Calculations on ZrMoN₂ (space group P3m1, No. 156) with r²SCAN yield a volume of 11.1 Å³/atom.

Calculations on SnWTe₄ (space group P6̄m2, No. 187) with optB88-vdW yield a volume of 30.2 Å³/atom.

With DFT-LDA, we obtain for Mn₃Al (space group Fm3̄m, No. 225) (remark: not the ground state; doubtful) a volume of 10.8 Å³/atom.

Calculations on Fe₈Ni₄P₅ (space group I4/m, No. 87) with GGA-PBE yield a volume of 11.0 Å³/atom.

With GGA-PBEsol, we obtain for Co2Ge (space group Pnma) a volume of 11.1 Å³/atom.

With PET-OMat-S (machine-learned potential), we obtain for TaCuAl₁₀ (space group R3̄, No. 148) (-2% [0001] uniaxial strain) a volume of 16.0 Å³/atom.

Calculations on rutile germania (pressure: 2.5 GPa) with r2SCAN+rVV10 yield a volume of 9.3 Å³/atom. In experiments on GeO2 (P42/mnm) at ambient pressure, the volume is 9.20 Å³/atom (diffraction).

Calculations on W₂Ti₂SSe₇ (space group Pm, No. 6) with DFT-LDA yield a volume of 19.6 Å³/atom.

Calculations on SrMnNiF₇ (space group C2, No. 5) with PBE+U yield a volume of 12.9 Å³/atom.

With PET-OMat-S (machine-learned potential), we obtain for RuPd2NiSi2 (space group P3m1) a volume of 13.5 Å³/atom.

Calculations on Ag3Fe (space group Fm-3m) with EAM (force field) yield a volume of 16.0 Å³/atom.

Calculations on PtCu₃Al₈ (space group C222, No. 21) (-1.5% equibiaxial strain in (001)) with GGA-PBEsol yield a volume of 14.6 Å³/atom.

Calculations on Ge₂BiSbS₅ (space group Cm, No. 8) (-1% [001] uniaxial strain) with PET-OMat-S (machine-learned potential) yield a volume of 25.4 Å³/atom.

Calculations on TaVSe₅ (space group I4mm, No. 107) with MACE-MPA-0 (machine-learned potential) yield a volume of 37.4 Å³/atom.

With MACE-MPA-0 (machine-learned potential), we obtain for BaSrZr₂O₆ (space group Pmm2, No. 25) (+1.2% [001] uniaxial strain) a volume of 15.2 Å³/atom.

Calculations on Ta₂ZrN₃ (space group P6̄, No. 174) with PET-OMat-S (machine-learned potential) yield a volume of 12.1 Å³/atom.

With r²SCAN, we obtain for Cd2ZnSSe2 (space group Cm) (-1% biaxial strain in the (100) plane) a volume of 25.4 Å³/atom.

Calculations on sodium lutetium sulfide (NaLuS₂) (space group R3̄m, No. 166) with optB88-vdW yield a volume of 21.6 Å³/atom. In experiments on NaLuS2 (R-3m), the volume is 21.49 Å³/atom (293 K, diffraction).

Calculations on Ca₆SnGeO₂ (space group P4/mmm, No. 123) (+1.2% equibiaxial strain in (001)) with GGA-PBEsol yield a volume of 21.4 Å³/atom.

With r²SCAN, we obtain for Tl₂CdGeTe₄ (space group I4̄2m, No. 121) (+2% [001] uniaxial strain) a volume of 32.9 Å³/atom. In the lab, unstrained Tl2CdGeTe4 (I-42m) shows a volume of 31.08 Å³/atom (175 K, diffraction).

With TPSS, we obtain for B2NP (space group R3m) a volume of 8.9 Å³/atom.

With rigid-ion Morse (force field), we obtain for Mg₅ZnO₆ (space group C2/m, No. 12) (+1% equibiaxial strain in (001)) a volume of 9.6 Å³/atom.

Calculations on Ag₃CdNiSe₄ (space group P4̄3m, No. 215) (NM calculation) with RPBE yield a volume of 26.3 Å³/atom.

With PBE+U, we obtain for CaGd₂HgO₅ (space group I4/mcm, No. 140) a volume of 15.1 Å³/atom.

With SevenNet-0 (machine-learned potential), we obtain for NaPb₂O₆I (space group Fm3̄m, No. 225) a volume of 14.3 Å³/atom.

Calculations on KLiTe (space group P4/nmm) (+3% biaxial strain in the (001) plane) with GGA-PBEsol yield a volume of 30.1 Å³/atom. In the lab, unstrained KLiTe (P4/nmm) shows a volume of 30.12 Å³/atom (diffraction).

With MACE-MPA-0 (machine-learned potential), we obtain for ScInN2 (space group C2/m) (+1.5% biaxial strain in the (001) plane) a volume of 12.4 Å³/atom.

With MEAM (force field), we obtain for MnNi₂ (space group I4/mmm, No. 139) (remark: not the ground state) a volume of 11.4 Å³/atom.

Calculations on InSbSeTe₂ (space group R3m, No. 160) with PET-OMat-S+D3(BJ) (machine-learned potential) yield a volume of 29.1 Å³/atom.

Calculations on potassium bromide (KBr) (space group Pm3̄m, No. 221) (pressure: 8 GPa) with PET-MAD-S 1.6 (machine-learned potential) yield a volume of 24.5 Å³/atom. Experimentally, KBr (Fm-3m) at ambient pressure has a volume of 35.94 Å³/atom (diffraction).

With PBE+D3, we obtain for kyanite (Al₂SiO₅) a volume of 9.3 Å³/atom. Experiment gives it a volume of 9.19 Å³/atom (diffraction).

Calculations on TaNbN2 (space group Pc) with PET-OMAD-S (machine-learned potential) yield a volume of 10.7 Å³/atom.